rock-salt SrTe (Fm-3m), +2.4% biaxial strain in the (110) plane; PBEsol; isotropic Poisson ratio (VRH): 0.230; vL (polycrystal): 3.484 km/s; transverse wave speed cT in a polycrystalline solid: 2.063 km/s; elastic Debye temperature θD: 203.8 K
zinc blende cadmium telluride (F-43m), +1% equibiaxial strain in (001); PBEsol; hole effective mass (harmonic mean over directions): 0.128 m_e; E(ε) − E(0): 0.734 meV/atom; average in-plane normal stress (+ tensile, − compressive): 0.395 GPa [observed: unstrained CdTe (F-43m): hole mass = 0.72 m_e]
rock-salt PbSe (Fm-3m); PBEsol; G_VRH: 30.31 GPa; E_VRH: 76.57 GPa; elastic stiffness constant C11: 138.8 GPa; elastic stiffness constant C12: 11.43 GPa; elastic stiffness constant C44: 17.50 GPa [observed: shear modulus = 25.9 GPa (clausthalite), Young's modulus = 65.2 GPa (rock salt, ultrasonic sound velocity), C11 = 123.7 GPa (300 K), C12 = 19.3 GPa (rock salt, 298 K), C44 = 15.9 GPa (rock salt, 298 K)]
ordered Sc0.25Al0.5Ga0.25N (R-3m); PET-OMat-S (machine-learned potential); elastic stiffness constant C44: 128.5 GPa; isotropic Poisson ratio (VRH): 0.226; vL (polycrystal): 9.220 km/s; transverse wave speed cT in a polycrystalline solid: 5.488 km/s; elastic Debye temperature θD: 852.8 K